Within DFT-r2SCAN, rock-salt SnTe [Fm-3m] (at 1.5 GPa) is found to have a Tm of 1018 K. When SnTe (rock salt, Fm-3m) at ambient pressure is measured, the melting point is 807 °C, or 1080 K.
trigonal CdZnSSe [No. 156] (-2.4% biaxial strain parallel to (0001)) was studied in DFT-PBE, where its lattice parameter a equals 4.021 Å, its c-axis length equals 6.873 Å, its theoretical density equals 4.984 g/cm³, its average distance from each atom to its closest neighbor equals 2.423 Å, its minimum first-shell coordination distance d_min of S equals 2.344 Å and its largest S–ligand distance in the first coordination shell equals 2.528 Å.
Within DFT-PBEsol, MgZnSe2 [P3m1] is found to have a harmonic average of the effective mass of holes over crystal directions of 0.342 m₀, an arithmetic mean of the Voigt and Reuss shear moduli of 19.10 GPa, a modulus of elasticity (Hill average) of 51.33 GPa, an elastic stiffness constant C11 of 82.31 GPa and an elastic stiffness constant C12 of 43.15 GPa.
Ca6MnN5 [P63/mcm] (spins ferromagnetic) was studied in DFT-PBEsol, where its total magnetic moment per atom equals 0.17 Bohr magnetons per atom.
trigonal Pb2SnI6 [No. 156] (+3% biaxial strain parallel to (0001)) was studied in MS2, where its computed band-gap energy equals 2.07 eV.
MnZn3SeTe3 [Amm2] (at 4 GPa) was studied in DFT-PBEsol, where its computed band-gap energy equals 0.24 eV.
In2Si2O7 [C2/m] (+1% biaxial strain in the (001) plane) was studied in DFT-PBEsol, where its strain energy per atom equals 1.435 meV/atom and its average in-plane stress (tensile positive) equals 2.021 GPa.
Within DFT-r2SCAN, BaCd2Sb2 [P-3m1] is found to have a bulk modulus B0 of 41 GPa.
O3-NaCoO2 [R-3m] (at 5 GPa) was studied in DFT-PBE (remark: without LO-TO splitting), where its highest phonon wavenumber at q = 0 (without LO–TO splitting) equals 576 cm⁻¹. In experiments on NaCoO2 (R-3m) at ambient pressure, the highest zone-centre phonon is 586 cm⁻¹ (powder, Raman scattering).
orthorhombic W2IrAg [No. 25] was studied in revTPSS, where its E_f equals 0.24 eV atom⁻¹.
HfSi2O6 [C222] (+2.4% shear strain between [100] and [001]) was studied in DFT-PBEsol (remark: doubtful), where its harmonic average of the effective mass of holes over crystal directions equals 1.971 m₀.
Within DFT-r2SCAN, monoclinic Nb2AsP [No. 7] (under uniaxial strain of -1% in the [100] direction) is found to have a lattice parameter a of 4.760 Å, a unit-cell edge length b of 4.808 Å, a c-axis length of 6.290 Å, a theoretical density of 7.270 g/cm³, an average distance from each atom to its closest neighbor of 2.554 Å and a minimum first-shell coordination distance d_min of As of 2.563 Å.
Within DFT-r2SCAN, rhombohedral Pb2TeS [No. 166] is found to have an E_f of -0.57 eV atom⁻¹.
orthorhombic Ni2GeSi [No. 31] was studied in MS2, where its computed band-gap energy equals 0.00 eV.
Within GFN1-xTB (tight binding), monoclinic Al4P3Sb [No. 8] is found to have a lowest zone-centre optic mode frequency (negative when imaginary) of 39.82 cm⁻¹.
Within DFT-PBEsol, cubic perovskite SrNbO3 [No. 221] is found to have a V/N of 13.0 Å^3/atom. In experiments on SrNbO3 (Pnma), the volume is 13.07 Å³/atom (diffraction).
Within DFT-PBE, MgS [P3m1] (+2% biaxial strain in the (0001) plane) is found to have a V/N of 23.7 Å^3/atom. In the lab, unstrained MgS (Fm-3m) shows a volume of 17.61 Å³/atom (diffraction).
Hf2NbTi2C5 [R3m] (-1.5% biaxial strain in the (0001) plane) was studied in DFT-PBE, where its V/N equals 11.1 Å^3/atom.
Within PBE+D3(BJ), trigonal MgZnTe2 [No. 156] is found to have a V/N of 30.5 Å^3/atom.
NiAs-type MoN [P63/mmc] (+2.25% biaxial strain in the (11-20) plane) was studied in DFT-r2SCAN, where its density of states within about 0.2 eV of the Fermi energy equals 0.501 states/eV per atom, its Fermi velocity averaged over the Fermi surface equals 6.695 10⁵ m/s, its strain energy per atom equals 22.96 meV/atom and its average in-plane stress (tensile positive) equals 16.09 GPa.
Within MACE-MPA-0 (machine-learned potential), triclinic NaHZnP2O7 [No. 2] is found to have an E_f of -2.14 eV atom⁻¹.
Within DFT-PBEsol, cubic BAs [No. 216] (same cell size and shape as BP) is found to have a conduction-band effective mass of 0.28 m₀.
tetragonal VCrN2 [No. 123] was studied in SevenNet-l3i5 (machine-learned potential), where its V/N equals 8.8 Å^3/atom.
Within optB88-vdW, cubic MgAgZnSi [No. 216] (remark: doubtful: it includes the strain energy of another functional's geometry) is found to have an E_f of 0.18 eV atom⁻¹.